Simulation summary

## Al2MgLa (Cmcm, #63)
a learned potential, at 300 K with vibrations, on a structure that the potential relaxed and DFT didn't results
volume at 300 K from a machine-learned potential including vibrational effects: 24.45 Å³ per atom

## CuCrO2 (R-3m)
a learned potential, at 300 K with vibrations, on a structure that the potential relaxed and DFT didn't results
volume at 300 K from a machine-learned potential including vibrational effects: 10.93 Å³ per atom
observed: volume = 10.91 Å³/atom (diffraction)

## TaSmO4 (P2/c, #13)
a learned potential, at 300 K with vibrations, on a structure that the potential relaxed and DFT didn't results
volume at 300 K from a machine-learned potential including vibrational effects: 12.80 Å³ per atom

## Nb3SmLa2O12 (I4_1/amd, #141)
a learned potential, at 300 K with vibrations, on a structure that the potential relaxed and DFT didn't results
volume at 300 K from a machine-learned potential including vibrational effects: 16.00 Å³ per atom

## t-VLaO4
a learned potential, at 300 K with vibrations, on a structure that the potential relaxed and DFT didn't results
volume at 300 K from a machine-learned potential including vibrational effects: 15.14 Å³ per atom
observed: VLaO4 (P21/c): volume = 13.90 Å³/atom (293 K, diffraction)

## Sc2HgSe4 (Fd-3m, #227)
a learned potential, at 300 K with vibrations, on a structure that the potential relaxed and DFT didn't results
volume at 300 K from a machine-learned potential including vibrational effects: 25.22 Å³ per atom

## WCr2O6 (P-31m, #162)
a learned potential, at 300 K with vibrations, on a structure that the potential relaxed and DFT didn't results
volume at 300 K from a machine-learned potential including vibrational effects: 9.95 Å³ per atom
observed: WCr2O6 (P42/mnm): volume = 10.28 Å³/atom (diffraction)

## ZnNiGe (F-43m, #216)
a learned potential, at 300 K with vibrations, on a structure that the potential relaxed and DFT didn't results
volume at 300 K from a machine-learned potential including vibrational effects: 14.84 Å³ per atom

## Mg2Pb6Ge11O30 (P3, #143)
a learned potential, at 300 K with vibrations, on a structure that the potential relaxed and DFT didn't results
volume at 300 K from a machine-learned potential including vibrational effects: 12.94 Å³ per atom

## Co2CaO4 (Pmmn, #59)
a learned potential, at 300 K with vibrations, on a structure that the potential relaxed and DFT didn't results
volume at 300 K from a machine-learned potential including vibrational effects: 10.70 Å³ per atom

## Sn2MgF6 (P2_1/c, #14)
a learned potential, at 300 K with vibrations, on a structure that the potential relaxed and DFT didn't results
volume at 300 K from a machine-learned potential including vibrational effects: 18.46 Å³ per atom

## Os6Re (Pnma, #62)
a learned potential, at 300 K with vibrations, on a structure that the potential relaxed and DFT didn't results
volume at 300 K from a machine-learned potential including vibrational effects: 14.07 Å³ per atom

## Cs5I4Br (R-3m, #166)
a learned potential, at 300 K with vibrations, on a structure that the potential relaxed and DFT didn't results
volume at 300 K from a machine-learned potential including vibrational effects: 46.03 Å³ per atom

## Ca4FeO5 (R-3m)
a learned potential, at 300 K with vibrations, on a structure that the potential relaxed and DFT didn't results
volume at 300 K from a machine-learned potential including vibrational effects: 13.03 Å³ per atom

## W2CuLuO8 (P-1, #2)
a learned potential, at 300 K with vibrations, on a structure that the potential relaxed and DFT didn't results
volume at 300 K from a machine-learned potential including vibrational effects: 12.50 Å³ per atom
observed: W2CuLuO8 (P2/c): volume = 12.02 Å³/atom (diffraction)